Simulation summary

formula & symmetry & system & functional & volume [Å³/atom] & observed \\
\hline
Pt2RhSc & No. 123 & ε_[100] = -2%, uniaxial & HISS & 15 & - \\
cubic BAs & F-43m & ε_[110] = +0.8%, uniaxial & mBEEF & 14 & unstrained BAs (F-43m): volume 13.63 Å³/atom (diffraction) \\